First-principles data

In the lab, AgAlO2 (R-3m) shows a band gap of 3.2 eV (3-layer polytype, powder, diffuse reflectance). According to hybrid DFT (HSE06), delafossite AgAlO2 (space group R-3m, #166) has a calculated energy gap of 2.84 eV.
According to isotropic Eliashberg theory in r2SCAN, Cu (space group Fm-3m) has a superconducting critical temperature Tc (isotropic Migdal–Eliashberg, r2SCAN, with any spin–orbit coupling correction) of 0.0 K.
According to r2SCAN+rVV10, CdI (space group P-3m1, #164) has a net magnetic moment μ of 0.00 Bohr magnetons per atom.
At the DFT (r2SCAN) level, Ac4SbS3 (space group I4/mmm, #139) shows a formation energy per atom of -2.04 eV atom⁻¹.
According to DFT (r2SCAN), KCu2Se2 (space group I4/mmm, #139) (spin-orbit: if heavy) has a r2SCAN square-wire resistivity ρ (w = 8 nm, T = 300 K, any SOC correction included) of 48.9 μΩ-cm.
According to DFT (r2SCAN), Rb4Ga4Ge19(2 1 0) surface (space group P-43n, #218) (remark: may be polar) has a surface formation energy of 0.80 J m-2.
According to DFT (r2SCAN), Au4Be3 (space group R-3m) has a net magnetic moment μ of 0.00 Bohr magnetons per atom.
According to DFT (r2SCAN), Li4Al2Ti5Nb4O25 (space group P1, #1) has a formation energy per atom of -2.98 eV atom⁻¹.